Computed values

[r²SCAN] FeNiPt2 [P-6m2]: computed band gap = 0.00 eV
[GW (G₀W₀@PBE)] HfSSe [P3m1]: computed band gap = 1.29 eV
[HSE06@PBE] SrSnO3 [Imma]: computed band gap = 3.40 eV [measured: SrSnO3 (Pnma): optical gap 3.88 eV (298 K, direct allowed, undoped sample, UV-visible absorption)]
[GGA-PBE] GaAlO3 [R-3], -2% uniaxial strain along [11-20]: computed band gap = 3.81 eV [measured: GaAlO3 (alloy, R-3c): band gap 6.45 eV (film, XPS energy-loss onset)]